Q: What does DFT-PBEsol give for zinc-blende HgSe [F-43m]?
A: The volume is 29.0 Å³ per atom.
When HgSe (F-43m) is measured, the volume is 28.15 Å³/atom (diffraction).

Q: What does MS-B86bl give for GaAl3As2Bi2 [P3m1]?
A: The volume is 27.8 Å³ per atom.

Q: What does rVV10 give for NbOClBr2 [#5] (ε_[100] = -0.8%, uniaxial)?
A: The volume is 25.0 Å³ per atom.

Q: What does MACE-MPA-0 (machine-learned potential) give for Ga2Al3Sb5 [#160] (4 GPa)?
A: The volume is 28.0 Å³ per atom.

Q: What does DFT-PBEsol give for 15R-ZnS [#160]?
A: The volume is 19.2 Å³ per atom.
Experimentally, it has a volume of 19.85 Å³/atom (15-layer polytype, diffraction).

Task: estimate the DFT-PBEsol result for Ir2RhZn [#119].
Answer: volume 13.7 Å³ per atom

Task: estimate the DFT-PBEsol result for CaO2 [Pna21] (-1% biaxial strain in the (001) plane).
Answer: volume 12.1 Å³ per atom

Task: estimate the MS0 result for pyrochlore Sc2Si2O7 [Fd-3m] (at 8 GPa).
Answer: volume 8.9 Å³ per atom
Measurements on Sc2Si2O7 (C2/m) at ambient pressure find a volume of 11.47 Å³/atom (diffraction).